Computed values

formula & space group & theory & formation energy from the elements [eV atom⁻¹] & experimental value \\
\hline
Ru$_3$Ir & R-3m, #166 & r²SCAN & -0.02 & - \\
Mg$_{15}$PtO$_{16}$ & P4$_2$/mmc, #131 & r²SCAN0 & -2.10 & - \\
YHf2ZrN4 & P21/m & r²SCAN & -1.94 & - \\
CaO & P63/mmc & HSEsol & -3.00 & CaO (Fm-3m): formation enthalpy = -635 kJ/mol (298 K, Kubaschewski thermochemical tables) \\
PdSnTe3 & R-3m & r²SCAN+rVV10 & -0.31 & - \\
NaLi$_3$GeO$_4$ & I4$_1$/a, #88 & r²SCAN & -2.08 & - \\
Zr$_3$ZnC & Cmcm, #63 & r²SCAN & -0.59 & - \\
SrRuH$_8$ & I4mm, #107 & r²SCAN & -0.29 & - \\
BaZnGaO & P4/nmm, #129 & r²SCAN & -1.41 & - \\
Li$_2$RhZn & F-43m, #216 & r²SCAN & -0.29 & - \\
Ba$_5$Ti$_3$O$_{10}$(O$_2$) & P4/nmm, #129 & r²SCAN+rVV10 & -3.22 & - \\
HoPaO4 & I41/amd & r²SCAN & -4.05 & - \\
Ba$_2$CoRuO$_6$ & P6$_3$/mmc, #194 & r²SCAN & -2.05 & - \\
Li$_{12}$Ag$_{12}$Cu$_{10}$Te$_3$I$_{32}$ & P2, #3 & r²SCAN+rVV10 & -0.54 & - \\
K$_{11}$CuSi$_{12}$O$_{12}$N$_{12}$ & P1, #1 & r²SCAN+rVV10 & -1.86 & - \\
Cu6Ge & R-3m & r²SCAN & 0.04 & - \\